First-principles data

## orthorhombic Mg2PN3 (Cmc21, orthorhombic), (100) in-plane biaxial strain of +2%, no out-of-plane cell relaxation
DFT-PBEsol results
theoretical band gap: 3.3 eV
measured: unstrained Mg2PN3 (Cmc21): band gap 5.0 eV (powder, diffuse reflectance)

## L12 GaFe3, (001) plane strained biaxially by -2%
DFT-HSE06 results
theoretical band gap: 0.0 eV

## orthorhombic ordered Mg0.5Zn0.5O (Cmmm, orthorhombic)
PET-MAD-S 1.6 (machine-learned potential) results
lattice thermal conductivity (κxx + κyy + κzz)/3 at room temperature: 28.29 W/m-K
isotropic average of the lattice thermal conductivity tensor at room temperature in the absence of isotopic disorder: 30.07 W/m-K

## tetragonal W3TiTa (I4mm, tetragonal)
r2SCAN+rVV10 results
E_f: 0.0 eV per atom

## tetragonal ordered Mg0.5Zn0.5S0.5Se0.5 (P-4m2, tetragonal)
DFT-PBEsol results
remark: without LO-TO splitting
ω_max(Γ): 378 cm-1

## cubic ZnOsCs2C6N6 (Fm-3m, cubic)
DFT-HSE06 results
absorption edge at α = 10 μm⁻¹: 5.728 eV
optical reflectivity at a wavelength of 589 nm: 7.846 %
refractive index n (λ = 589 nm): 1.778
optical constant k at λ = 589 nm: 0.000
refractive index n (λ = 193 nm): 1.637
optical constant k at λ = 193 nm: 0.722

## tetragonal GaIr2Zr (I4/mmm, tetragonal)
DFT-r2SCAN results
E_f: -0.8 eV per atom

## monoclinic Hf3N4 (C2/m, monoclinic)
DFT-HSE06 results
theoretical Eg^dir: 1.938 eV
measured: Hf3N4 (I-43d): band gap 2.05 eV (soft X-ray absorption and emission spectroscopy)

## monoclinic Sc2SrTe4 (P2/m, monoclinic)
DFT-r2SCAN results
average volume per atom: 34 Å3/atom

## tetragonal V2TiSb (P42/mmc, tetragonal)
DFT-PBEsol results
remark: without LO-TO splitting
ω_max(Γ): 317 cm-1

## monoclinic BaSe2 (C2/m, monoclinic)
DFT (LDA) results
average volume per atom: 29 Å3/atom
measured: BaSe2 (C2/c): volume 33.10 Å³/atom (diffraction)

## orthorhombic Rh2SrB2 (Fddd, orthorhombic)
DFT-r2SCAN results
average volume per atom: 15 Å3/atom
measured: volume 15.02 Å³/atom (diffraction)

## monoclinic NbBiO4 (C2/c, monoclinic)
DFT-r2SCAN results
average electronic part of the relative permittivity: 6.145
directionally averaged long-wavelength refractive index: 2.479

## orthorhombic TaInO4 (Cmmm, orthorhombic)
DFT-r2SCAN results
longest center-to-vertex distance in the In coordination polyhedron: 2.224 Å

## Sc3Al2N5 (R-3m), +2% biaxial strain in the (0001) plane
r2SCAN-L results
average volume per atom: 10 Å3/atom

## trigonal ordered In0.25Al0.75P (P3m1, trigonal)
PET-OMat-S (machine-learned potential) results
lattice thermal conductivity (κxx + κyy + κzz)/3 at room temperature: 32.11 W/m-K
phonon thermal conductivity κph in the plane normal to c at room temperature: 40.26 W/m-K
κL,c(300 K): 15.81 W/m-K
isotropic average of the lattice thermal conductivity tensor at room temperature in the absence of isotopic disorder: 32.17 W/m-K